Calculated properties

When monoclinic cesium tetrafluoroarsenite (CsAsF₄) (P2₁) is calculated with DFT-PBE, the ΔE_f is -2.43 eV per atom.
We ran DFT-PBE on hexagonal Tm₂TaOs₃ (P6₃/mmc) (NSP calculation) and found that its mean atomic volume is 18.6 A^3/atom.
When tetragonal thallium dilead pentabromide (TlPb₂Br₅) (I4/mcm) is calculated with r2SCAN+rVV10, the density ρ is 6.89 g/cc, the E_compound − E_competing phases is -13 meV atom⁻¹ and the E_coh per atom is 3.04 eV per atom.
When Cs2MoO4 (Fddd) is calculated with DFT-PBE, the ΔE_f is -2.14 eV per atom. When Cs2MoO4 (Pnma) is measured, the formation enthalpy is -1514 kJ/mol (298.15 K, solution calorimetry).
We ran r2SCAN+rVV10 on K2WCl6 (I4/m) and found that its largest local moment is 1.17 Bohr magnetons, its net magnetization is 0.00 T and its ferromagnetic stabilization energy relative to the lowest competing magnetic order is -9 meV per magnetic atom.
When monoclinic HfZrO₂S₂ (P2₁) is calculated with r2SCAN+rVV10, the net spin moment is 0.00 μB per atom.
When trigonal TlAl₂AsO₆ (P312) is calculated with r2SCAN+rVV10, the G is 38 GPa and the Young modulus is 100 GPa.
We ran DFT-HSE06 on monoclinic Ir₂TeI₄ (Cm) and found that its calculated minimum vertical gap between the valence and conduction bands is 1.87 eV.
When hexagonal NaBaPtH₃ (P6₃/mmc) is calculated with DFT-HSE06, the calculated band gap is 1.85 eV.
When tetragonal Li₅NBr₂ (P4/mmm) is calculated with DFT-PBE, the density ρ is 2.09 g/cc, the E_compound − E_competing phases is 125 meV atom⁻¹ and the E_coh per atom is 2.88 eV per atom.
When orthorhombic CdZnNI (Pnma) is calculated with DFT-r2SCAN, the mean atomic volume is 22.9 A^3/atom.
When orthorhombic Cr₂SiB₂ (Pmmn) is calculated with DFT-r2SCAN, the ΔE_f is -0.29 eV per atom.
When SbTeCl (P3m1) is calculated with diffusion Monte Carlo on cohesion (with LDA's fixed nodes, against r2SCAN+rVV10), the ΔE_coh (DMC − DFT) is -0.19 eV per atom.
We ran r2SCAN+U+rVV10 on rhombohedral CoPtI₆ (R-3) and found that its largest local moment is 2.57 Bohr magnetons, its net magnetization is 0.00 T and its ferromagnetic stabilization energy relative to the lowest competing magnetic order is -4 meV per magnetic atom.
When orthorhombic Li₂CoRhO₄ (Imma) is calculated with r2SCAN+U, the ΔE_f is -1.59 eV per atom.
We ran DFT-PBE on monoclinic Cs₂CrI₄ (P2₁/m) and found that its largest local moment is 3.51 Bohr magnetons, its net magnetization is 0.13 T and its ferromagnetic stabilization energy relative to the lowest competing magnetic order is 0.0 meV per magnetic atom.
We ran DFT-r2SCAN on Ba2Cd3Zn (P21/m) and found that its density ρ is 6.18 g/cc, its E_compound − E_competing phases is 21 meV atom⁻¹, its E_coh per atom is 1.79 eV per atom and its density of states at the Fermi energy is 0.50 per eV per atom.
When FeCo3NiAl3 (R-3m) is calculated with DFT-PBE, the largest local moment is 2.66 Bohr magnetons, the net magnetization is 0.67 T, the Fermi-level spin polarization magnitude is 27 % and the ferromagnetic stabilization energy relative to the lowest competing magnetic order is 39 meV per magnetic atom.
We ran DFT-r2SCAN on monoclinic hafnium titanate (HfTiO₄) (C2/m) and found that its mean atomic volume is 12.7 A^3/atom.
When orthorhombic dilithium cuprate (Li₂CuO₂) (Immm) (double counting: following, kelvin: 600) is calculated with PBEsol+DMFT at 600 K, the proportion of states on the magnetic ions at that gap's poorer edge is 45 %.
We ran DFT-r2SCAN on orthorhombic HoNiGe₃ (Cmmm) and found that its energy released on O₂ uptake is 9.83 eV per molecule and its first-step O₂ uptake by mass is 2.7 %.
We ran r2SCAN+U on Cs5K2Fe2F11 (Cm) and found that its net spin moment is 0.00 μB per atom.
We ran DFT-r2SCAN on Ni2TeSe (P-6m2) and found that its ΔE_f is -0.21 eV per atom.
We ran DFT-r2SCAN on trigonal LiRh₂Al₃ (P-3m1) and found that its net spin moment is 0.00 μB per atom.